Calculated properties

PbLuInS4 [Pnma] by HSE06 → formation energy -1.2 eV/atom
scandium thiophosphate [P-1] by r2SCAN → electronic permittivity 5.44
LaBiOS2 [P21/m], start: r²SCAN by G0W0@r2SCAN → least direct gap by G0W0 from r2SCAN 1.41 eV, excess of the least direct gap over the band gap by G0W0 from r2SCAN 0.00 eV [experiment: LaBiOS2 (tetragonal layered, CeOBiS2 type, P4/nmm): band gap 1.0 eV (powder, diffuse reflectance)]
bromine(I) chloride [P3121] by HSE06 → calculated band gap 2.5 eV
Sr3GeS4 [R3m] by r2SCAN → electron effective mass 0.32 m_e
Sr2Mg4Si3 [P-62m] by r2SCAN → density 2.78 g/cm³, energy above competing phases -9 meV/atom, cohesive energy 3.11 eV/atom, states at Fermi level 0.03 per eV per atom
LaAu2 [P6/mmm] by r2SCAN → density 12.13 g/cm³, energy above competing phases -49 meV/atom, cohesive energy 4.48 eV/atom, states at Fermi level 0.72 per eV per atom
LiLaI2 [R-3m] by r2SCAN+rVV10 → formation energy -1.3 eV/atom
SrCaAl4As4 [P-3m1], temperature: 300, grain: 50 by r2SCAN+rVV10 → lattice thermal conductivity in its best direction at 300 K by the Boltzmann equation in r2SCAN 12.34 W/(m K), mean lattice thermal conductivity with one isotope of each element at 300 K by the Boltzmann equation in r2SCAN 10.70 W/(m K), share of the heat-carrying phonons' scattering that is by four-phonon collisions at 300 K by the Boltzmann equation in r2SCAN 7 %, free path beyond which half of the heat is carried at 300 K by the Boltzmann equation in r2SCAN 44.7 nm, share of the lattice thermal conductivity in r2SCAN with dispersion forces at 300 K that is left in grains of 50 nm 49 %
InGaS2 [P-1] by r2SCAN+rVV10 → volume 22 Å³/atom
GdHS2 [P21/m] by time-dependent LDA → main peak of electron energy loss by TDDFT 18.7 eV
Hf2BN [R3m] by r2SCAN → density 12.79 g/cm³, energy above competing phases 37 meV/atom, cohesive energy 7.30 eV/atom, states at Fermi level 0.39 per eV per atom